We ran HSE06 hybrid DFT on Ta4AlC3 MAX phase and found that its cell parameter a is 3.119 Å and its c is 24.118 Å. In the lab, it shows a = 3.108, c = 24.057 Å (polycrystal, XRD). We ran DFT (PBE) on alpha-iron(III) oxide and found that its cell parameter a is 5.007 Å and its c is 13.869 Å. Measurements on Fe2O3 (R-3c) find a = 5.035 Å (α, corundum, 298 K). We ran BEEF-vdW on CsOH (cesium hydroxide) in Cmc21, no. 36 and found that its cell parameter a is 4.540 Å, its b lattice parameter is 13.164 Å and its c is 4.611 Å. When La5Ge3 in P63/mcm, no. 193 is calculated with r2SCAN meta-GGA, the cell parameter a is 9.019 Å and the c is 6.975 Å. In experiments on it, a = 8.96, c = 6.8 Å (hexagonal). When Li2Pd3B in P4332 is calculated with DFT (PBEsol), the cell parameter a is 6.730 Å. Experimentally, it has a = 6.753 Å. We ran r²SCANh on ThCr2Si2-type BaPd2As2 and found that its cell parameter a is 4.497 Å and its c is 10.381 Å. When it is measured, a = 4.486, c = 10.315 Å (high-temperature form, ThCr2Si2 type). We ran r2SCAN meta-GGA on paraelectric antimony sulfoiodide and found that its cell parameter a is 8.854 Å, its b lattice parameter is 4.112 Å and its c is 10.555 Å. Experiment gives it a = 8.49, b = 4.16, c = 10.1 Å (diffraction, on the paper's own axes). We ran RPBE on antiferroelectric potassium cyanide and found that its cell parameter a is 4.402 Å, its b lattice parameter is 6.487 Å and its c is 5.449 Å. In experiments on KCN (Pmmn), a = 4.2 Å (neutron diffraction, on the paper's own axes). We ran revPBE on chalcopyrite zinc tin arsenide and found that its cell parameter a is 5.987 Å and its c is 12.009 Å. Experimentally, it has a = 5.851, c = 11.704 Å (chalcopyrite, 298 K). When rutile titanium dioxide is calculated with DFT (PBEsol), the cell parameter a is 4.591 Å and the c is 2.939 Å. In experiments on it, a = 4.58 Å (rutile). When PrPt2 in Fd-3m is calculated with BLYP, the cell parameter a is 7.988 Å. In the lab, it shows a = 7.709 Å (diffraction). We ran optB86b-vdW on Na2SO3 (sodium sulfite) in P-3, no. 147 and found that its cell parameter a is 5.479 Å and its c is 6.074 Å. In the lab, it shows a = 5.441, c = 6.133 Å.